First-principles data

| formula | space group | case | theory | result | expt. |
|---|---|---|---|---|---|
| LaMnSi | P4/nmm, no. 129 | cell parameters taken from LaMnGe | WC | density of states within about 0.2 eV of the Fermi level 0.902 states/eV per atom; spin polarisation near the Fermi level -70.70 %; largest spin moment on one atom 1.750 μB | unstrained LaMnSi (P4/nmm): ordered moment = 3.27 μB (powder, for Mn, 1.4 K, neutron diffraction) |
| TiNbGe2Si2 | F222, no. 22 | - | LDA (VWN) | density of states within about 0.2 eV of the Fermi level 0.294 states/eV per atom | - |
| CoInSn4 | P4/mmm, no. 123 | - | LAK | density of states within about 0.2 eV of the Fermi level 0.590 states/eV per atom | - |
| TaMo2N | Cmmm | - | PBEsol | density of states within about 0.2 eV of the Fermi level 0.607 states/eV per atom; mean Fermi velocity 4.235 10⁵ m/s | - |
| Sr6AsN | C2/m | -3% uniaxial strain along [100], other dimensions held | r²SCAN | density of states within about 0.2 eV of the Fermi level 0.759 states/eV per atom; energy relative to the unstrained cell 5.597 meV/atom; uniaxial stress, positive in tension -1.466 GPa | - |
| Ag2CuSbTe4 | I-42m, no. 121 | - | HSE06 | density of states within about 0.2 eV of the Fermi level 0.058 states/eV per atom; shear modulus (Hill average) 15.38 GPa; Young's modulus (Hill average) 41.06 GPa; elastic constant C11 53.08 GPa; elastic constant C12 34.30 GPa; elastic constant C13 35.51 GPa | - |
| phi-AgIn2 | I4/mcm | -4.5% biaxial strain in the (110) plane | TM | density of states within about 0.2 eV of the Fermi level 0.343 states/eV per atom; mean in-plane stress, positive in tension -5.762 GPa | - |
| Ti2Rh6B | Fm-3m, no. 225 | - | PBEsol | density of states within about 0.2 eV of the Fermi level 0.565 states/eV per atom | - |
| Cd4SnSe2Te3 | R3m | - | PBEsol | density of states within about 0.2 eV of the Fermi level 0.144 states/eV per atom | - |
| Lu4NO3 | Pm-3m, no. 221 | - | optB86b-vdW | density of states within about 0.2 eV of the Fermi level 0.283 states/eV per atom | - |
| TiMnRu2 | P4/mmm, no. 123 | - | optB88-vdW+SOC | density of states within about 0.2 eV of the Fermi level 0.552 states/eV per atom; largest spin moment on one atom 3.028 μB; largest orbital moment on one atom, in size 0.041 μB | - |
| Ni4AuIn3 | P4/mmm, no. 123 | - | r2SCAN+rVV10 | density of states within about 0.2 eV of the Fermi level 0.503 states/eV per atom | - |
| Ru4PtAl5 | P4/mmm, no. 123 | - | LDA | density of states within about 0.2 eV of the Fermi level 0.619 states/eV per atom | - |
| TiCuB | Cmcm, no. 63 | -1.5% (001) biaxial strain | LDA | density of states within about 0.2 eV of the Fermi level 0.354 states/eV per atom; energy relative to the unstrained cell 6.185 meV/atom; mean in-plane stress, positive in tension -6.559 GPa | - |
| ZnIn2 | Cmmm, no. 65 | - | r2SCAN+D3(BJ) | density of states within about 0.2 eV of the Fermi level 0.378 states/eV per atom | - |
| BaMg2Cu2 | I4/mmm, no. 139 | - | MS2 | density of states within about 0.2 eV of the Fermi level 0.544 states/eV per atom | - |
| In3NAsSb | P3m1, no. 156 | -0.5% [1-100] uniaxial strain | optB86b-vdW | density of states within about 0.2 eV of the Fermi level 0.180 states/eV per atom | - |
| LaPt2Al2 | P4/mmm | - | HISS | density of states within about 0.2 eV of the Fermi level 0.505 states/eV per atom | - |
| Ca3GaO | Pm-3m, no. 221 | -1.6% (001) biaxial strain | r²SCAN | density of states within about 0.2 eV of the Fermi level 0.630 states/eV per atom | - |
| HfAu2Al | P63/mmc, no. 194 | - | PBEsol | density of states within about 0.2 eV of the Fermi level 0.436 states/eV per atom; shear modulus (Hill average) 56.48 GPa; Young's modulus (Hill average) 151.4 GPa; elastic constant C11 229.2 GPa; elastic constant C12 132.5 GPa; elastic constant C13 111.1 GPa | - |
| Fe2Pt | Cmmm, no. 65 | - | HSE06 | density of states within about 0.2 eV of the Fermi level 0.397 states/eV per atom; spin polarisation near the Fermi level -54.37 %; largest spin moment on one atom 3.406 μB | - |
| MgMo2Rh3 | P4/mmm, no. 123 | - | r²SCAN | density of states within about 0.2 eV of the Fermi level 0.626 states/eV per atom; Drude plasma energy (mean over directions) 6.266 eV; Drude plasma energy (in the basal plane) 6.623 eV; Drude plasma energy (along c) 5.482 eV; resistivity times mean free path, ρλ (mean over directions) 7.862 10⁻¹⁶ Ω m²; resistivity times mean free path, ρλ (in the basal plane) 7.191 10⁻¹⁶ Ω m² | - |
| IrO2 | P42/mnm | +2% uniaxial strain along [100] | PBEsol | density of states within about 0.2 eV of the Fermi level 0.479 states/eV per atom; Drude plasma energy (mean over directions) 3.934 eV; resistivity times mean free path, ρλ (mean over directions) 11.88 10⁻¹⁶ Ω m²; energy relative to the unstrained cell 1.307 meV/atom; uniaxial stress, positive in tension 2.051 GPa | - |
| Pd3Zn2Al | Cmmm, no. 65 | cell parameters taken from Cu3Zn2Al | r²SCAN | density of states within about 0.2 eV of the Fermi level 0.346 states/eV per atom | - |
| V5RuGa2 | P-4m2, no. 115 | - | HSE06 | density of states within about 0.2 eV of the Fermi level 0.735 states/eV per atom | - |
| YNi4Sn | Cmmm | - | PBEsol | density of states within about 0.2 eV of the Fermi level 0.766 states/eV per atom | - |
| Sc3Pb | Pm-3m, no. 221 | - | LDA | density of states within about 0.2 eV of the Fermi level 2.053 states/eV per atom; mean Fermi velocity 1.743 10⁵ m/s | - |
| Ti2PtAu | P4/mmm, no. 123 | - | r²SCAN | density of states within about 0.2 eV of the Fermi level 1.082 states/eV per atom; mean Fermi velocity 3.887 10⁵ m/s; Drude plasma energy (mean over directions) 5.807 eV; Drude plasma energy (in the basal plane) 5.730 eV; Drude plasma energy (along c) 5.958 eV; resistivity times mean free path, ρλ (mean over directions) 6.673 10⁻¹⁶ Ω m² | - |
| Nb2W3 | R-3m, no. 166 | - | AM05 | density of states within about 0.2 eV of the Fermi level 0.500 states/eV per atom | - |
| MgPtPd2 | P4/mmm | +2% biaxial strain in the (001) plane, other dimensions held | vdW-DF-cx | density of states within about 0.2 eV of the Fermi level 0.970 states/eV per atom; mean Fermi velocity 3.613 10⁵ m/s; energy relative to the unstrained cell 11.68 meV/atom; mean in-plane stress, positive in tension 5.969 GPa | - |
| L12 TiIr3 | Pm-3m | -1% biaxial strain in the (001) plane | TPSS | density of states within about 0.2 eV of the Fermi level 0.642 states/eV per atom; mean Fermi velocity 4.931 10⁵ m/s | - |
| Nb2AlC | R3m, no. 160 | cell parameters taken from Nb2GaC | PBEsol | density of states within about 0.2 eV of the Fermi level 0.380 states/eV per atom; mean Fermi velocity 4.880 10⁵ m/s | - |